First-principles data

DFT (r2SCAN) gives cubic perovskite BaNbO3 (space group Pm-3m) a volume of 13.8 Å^3/atom. Experiment gives it a volume of 13.18 Å³/atom (diffraction).
rev-vdW-DF2 predicts that VSnPtSe6 (space group P3m1, trigonal) (under uniaxial strain of +0.5% in the [11-20] direction) has a mean ε_trans of -0.192 %.
DFT (PBEsol) predicts that YSc2In2N5 (space group Imm2, orthorhombic) (biaxially strained by +1.6% in the (001) plane) has an a-axis lattice constant of 3.331 Å, a b of 4.722 Å, a unit cell dimension c of 16.06 Å, a theoretical density of 6.289 g/cc, an average distance from each atom to its closest neighbor of 2.281 Å and a shortest center-to-vertex distance in the In coordination polyhedron of 2.302 Å.
DFT (PBE) gives Ta3Mo2VC6 (space group Pm, monoclinic) (biaxially strained by -4.5% in the (100) plane) a near-Fermi-level density of states (DOS, window half-width ≈ 0.4 eV) of 0.435 states/eV per atom, a strain energy of 87.91 meV per atom and a mean in-plane stress (negative in compression) of -29.85 GPa.
DFT (r2SCAN) gives hexagonal NiS (biaxially strained by +3.6% in the (0001) plane) a computed E_gap of 0.00 eV. When unstrained NiS (hexagonal NiAs-type, low-temperature phase, P63/mmc) is measured, the band gap is 0.15 eV (single crystal, optical reflectivity).
DFT (PBE) predicts that Zr2NbO6 (space group P-3m1, trigonal) (biaxially strained by +2% in the (0001) plane) (remark: doubtful) has a strain energy of 6.708 meV per atom.
DFT-LDA predicts that MgSnSSe (space group P-6m2, hexagonal) (at 6 GPa) has a computed E_gap of 0.00 eV.
DFT (PBE) gives NiSi2 (space group Fm-3m) a volume of 13.5 Å^3/atom. As measured, it has a volume of 13.17 Å³/atom (diffraction).
optB86b-vdW predicts that VPt3Se8 (space group P-3m1) (-2% uniaxial strain along [1-100]) has a magnetic moment per atom of 0.13 μ_B/atom.
r²SCAN+D3(BJ) predicts that InSbSe3 (space group R3m, rhombohedral) has a hole effective mass (harmonic mean over directions) of 0.515 m_0.
DFT (PBE) gives Si2CGe (space group P-4m2) (+2% uniaxial strain along [110]) (remark: doubtful) a near-Fermi-level density of states (DOS, window half-width ≈ 0.2 eV) of 0.061 states/eV per atom.
DFT (PBEsol) predicts that ThBi2 (space group P4/nmm, tetragonal) (at 1 GPa) has a volume of 30.5 Å^3/atom. In the lab, ThBi2 (P4/nmm) at ambient pressure shows a volume of 31.27 Å³/atom (diffraction).